Simulation summary

1. Sc₅SiSe₄S [No. 12]: DFT-r2SCAN calculated E_gap 0.00 eV
2. Cd₂Zn₅Te₇ [No. 160], +1% biaxial strain in the (0001) plane: OFR2 calculated E_gap 1.03 eV
3. Mo₂Au [No. 139], at 20 GPa: HSEsol calculated E_gap 0.00 eV
4. Ta₈Mo [No. 139]: DFT (LDA) calculated E_gap 0.00 eV
5. Li₃AgLu₄Se₈ [No. 164]: r2SCANh calculated E_gap 2.27 eV
6. SiH₈ [No. 119], at 0.5 GPa: r2SCAN+D3(BJ) calculated E_gap 7.52 eV
7. AgInS2 [R-3m], at 16 GPa: optB88-vdW calculated E_gap 0.00 eV [expt.: AgInS2 (chalcopyrite, I-42d) at ambient pressure: band gap 1.9 eV (298 K, low-temperature form)]
8. Ni₅InCu₄Bi₂ [No. 8], on the lattice of Ni5AgCu4Bi2: HISS calculated E_gap 0.00 eV
9. TiMnInC [No. 186]: HSE03 calculated E_gap 0.00 eV
10. Ba₂AlSnP [No. 11]: PBE0 calculated E_gap 1.16 eV
11. In (indium metal) [No. 139]: HSE12s calculated E_gap 0.00 eV [expt.: band gap 0 eV (a metal, no gap)]
12. La₂Ir₃PdSi₄ [No. 115]: DFT-HSE06 calculated E_gap 0.00 eV
13. K₂CdGeSe₃S [No. 8]: DFT-r2SCAN calculated E_gap 2.31 eV
14. TiNi₆Ge₆ [No. 191]: HISS calculated E_gap 0.00 eV
15. B20 manganese monogermanide: DFT (LDA) calculated E_gap 0.00 eV [expt.: band gap 0 eV (a metal, no gap)]
16. Sr2Ca2Sb2Te [I4/mmm]: DFT-HSE06 calculated E_gap 1.03 eV
17. In₃BP₃As [No. 156]: DFT-HSE06 calculated E_gap 0.00 eV
18. Sc₂FeCo₃ [No. 166], -1.6% biaxial strain in the (0001) plane: DFT-r2SCAN calculated E_gap 0.00 eV
19. Sr₂FeNbO₆ (strontium iron niobate) [No. 12]: DFT-HSE06 (remark: not the ground state; doubtful) calculated E_gap 2.79 eV [expt.: Sr2FeNbO6 (cubic double perovskite, Fm-3m): band gap 2.06 eV]
20. Mg₂Mn₄Se₄TeS [No. 8]: M06-SX calculated E_gap 2.28 eV
21. post-aragonite calcium carbonate [No. 59]: TASK calculated E_gap 5.86 eV
22. MoCr₃Al₂C₂ [No. 156]: DFT (LDA) calculated E_gap 0.00 eV
23. Pb₄CdTe₅ [No. 12]: DFT-HSE06 calculated E_gap 0.74 eV
24. SrCl₂ (strontium dichloride) [No. 164]: DFT (LDA) calculated E_gap 4.87 eV [expt.: SrCl2 (Fm-3m): band gap 7.5 eV]
25. NbMnSb [No. 129]: WC calculated E_gap 0.00 eV
26. Zn₄O₃S [No. 121], +1.6% uniaxial strain along [110], other dimensions held: B3LYP calculated E_gap 2.60 eV
27. Pt3Ni5 [R3m], no spin: DFT-PBEsol calculated E_gap 0.00 eV
28. rock-salt BaS [Fm-3m], +0.8% biaxial strain in the (111) plane: GW (G0W0@HSE06) calculated E_gap 3.88 eV [expt.: unstrained BaS (Fm-3m): band gap 4.0 eV]
29. AlB2-type NbB2 [P6/mmm]: SG4 calculated E_gap 0.00 eV [expt.: band gap 0 eV (AlB2 type, a metal, no gap)]
30. InGa₃Al₃As₇ [No. 160]: RS-DDH+SOC calculated E_gap 0.91 eV
31. Cs₂Rb₂KCuSb₂ [No. 166], +1% biaxial strain in the (10-10) plane: DFT-PBEsol calculated E_gap 0.74 eV
32. CsCl-type IrAl, +0.75% biaxial strain in the (111) plane: SCAN+rVV10 calculated E_gap 0.00 eV